Computed values

formula & symmetry & system & theory & remark & result & expt. \\
\hline
chromium nitride (CrN) & I4/mmm, No. 139 & at a pressure of 10 GPa & PBEsol & - & volume 8 Å³ per atom & CrN (Fm-3m) at ambient pressure: volume 8.92 Å³/atom (diffraction) \\
Mg2TiSiO6 & R3 & - & PBEsol & - & elastic Debye temperature 804.1 K & - \\
NiAs-type ZrTe & - & - & r2SCAN & - & lattice constant a 3.763 Å; lattice constant c 7.870 Å; density 7.529 g/cm³; mean distance to the nearest neighbour 2.931 Å & a = 3.953, c = 6.647 Å (NiAs type) \\
Ge3SSeTe & P3m1 & - & B3LYP & - & computed band gap 1.4 eV & - \\
TiV$_2$ intermetallic & Fd$\bar{3}$m, No. 227 & -1.5% [111] uniaxial strain & PBEsol & - & density of states within about 0.2 eV of the Fermi level 2.548 states/eV per atom; energy relative to the unstrained cell -0.298 meV/atom; uniaxial stress, positive in tension 0.265 GPa & - \\
thallium indium telluride (TlInTe$_5$) & C2, No. 5 & - & PW91 & doubtful: it includes the strain energy of another functional's geometry & formation energy -0.1 eV per atom & - \\
Al2PAs & R3m & - & LDA & - & bulk modulus 83 GPa & - \\
ordered Hg$_{0.5}$Zn$_{0.5}$S & Cm, No. 8 & +3% [010] uniaxial strain & r2SCAN & - & hole mass (harmonic mean over directions) 0.308 m_e; energy relative to the unstrained cell 3.726 meV/atom; uniaxial stress, positive in tension 1.762 GPa & - \\
magnesium gallium aluminum oxide (MgGaAlO$_4$) & Imma, No. 74 & +2% (001) biaxial strain & PBE & - & electron effective mass 0.32 electron masses & - \\
indium chloride (InCl) & - & free-standing 2D crystal & LDA & doubtful: it includes the strain energy of another functional's geometry & formation energy -0.8 eV per atom & - \\
lithium copper thallium arsenide (Li$_2$CuTlAs$_2$) & R3m, No. 160 & at a pressure of 10 GPa & PET-MAD-S 1.6 (machine-learned potential) & - & volume 17 Å³ per atom & - \\
Ga$_2$AlN$_2$P & P3m1, No. 156 & -0.75% (0001) biaxial strain & r2SCAN & - & volume 14 Å³ per atom & - \\
antiperovskite Ca$_3$SbN & - & ε = +2% along [110], all other strain components zero & PET-OMat-S (machine-learned potential) & - & energy relative to the unstrained cell 3.333 meV/atom; uniaxial stress, positive in tension 2.280 GPa & - \\
PtSeTe & - & sheet & r2SCAN & - & computed smallest direct gap 1.437 eV & - \\
scandium lead niobium oxide (ScPb$_2$NbO$_6$) & Amm2, No. 38 & -1% (100) biaxial strain & PET-OMAD-S (machine-learned potential) & - & volume 14 Å³ per atom & - \\
zirconium tin telluride (ZrSn$_3$Te$_8$) & R$\bar{3}$m, No. 166 & - & PET-OMAD-S (machine-learned potential) & without LO-TO splitting & highest zone-center phonon 182 cm⁻¹ & - \\
B4 MgO & - & +1% (11$\bar{2}$0) biaxial strain & PBEsol & - & lowest optical phonon at the zone centre (negative if imaginary) 184.4 cm⁻¹; mean electronic relative permittivity 3.017 & unstrained MgO (cubic, Fm-3m): electronic permittivity 2.964 \\
Ti2ScAlO6 & P4/mmm & - & MACE-MPA-0 (machine-learned potential) & without LO-TO splitting & highest zone-center phonon 881 cm⁻¹ & - \\
HfTa4NbC6 & P3m1 & - & r2SCAN & - & density of states within about 0.4 eV of the Fermi level 0.286 states/eV per atom & - \\
nickel manganese oxide (Ni$_6$MnO$_8$) & R$\bar{3}$m, No. 166 & -0.5% (0001) biaxial strain & PET-OMat-S (machine-learned potential) & - & volume 10 Å³ per atom & unstrained Ni6MnO8 (Fm-3m): volume 9.60 Å³/atom (diffraction) \\
W2CrO9 & Cmmm & - & PBE & doubtful: it includes the strain energy of another functional's geometry & formation energy -1.9 eV per atom & - \\
rutile GeO$_2$ & P4$_2$/mnm, No. 136 & -1.6% [100] uniaxial strain & WC & - & electron effective mass 0.21 electron masses & - \\
strontium zirconium titanium oxide (Sr$_2$ZrTiO$_6$) & P4/mmm, No. 123 & - & r2SCAN & - & formation energy -3.5 eV per atom & - \\
ErNbO4 (erbium niobium oxide) & I-4m2 & - & MACE-MPA-0 (machine-learned potential) & - & formation energy -3.2 eV per atom & - \\
InB$_4$P$_5$ & Cm, No. 8 & - & PBE & - & density 3.725 g/cm³; mean distance to the nearest neighbour 2.033 Å; lattice constant a 11.25 Å; lattice constant b 3.351 Å; lattice constant c 8.403 Å; β of the conventional cell 118.3 ° & - \\
In$_6$AsPO$_8$ & P23, No. 195 & - & SevenNet-0 (machine-learned potential) & - & formation energy -1.2 eV per atom & - \\
Ruddlesden–Popper Sr3Ti2O7 & I4/mmm & - & PBE & - & electron effective mass 0.62 electron masses & - \\
ordered InSe$_{0.875}$S$_{0.125}$ & P3m1, No. 156 & - & PBE+D3(BJ) & - & volume 29 Å³ per atom & - \\
Ba2TaHfO6 & P4/mmm & - & MACE-MPA-0 (machine-learned potential) & - & formation energy -3.2 eV per atom & - \\
barium nickel sulfide (BaNiS$_2$) & P4/nmm, No. 129 & +1% [110] uniaxial strain & PBEsol & - & mean transverse strain -0.189 % & - \\
barium aluminum hafnium oxide (BaAl$_2$HfO$_6$) & R3, No. 146 & - & PBE & - & formation energy -3.0 eV per atom & - \\
MnFe$_2$Ni$_3$ intermetallic & C2/m, No. 12 & -2% [100] uniaxial strain & PBEsol & - & magnetic moment 1.3 μB per atom & - \\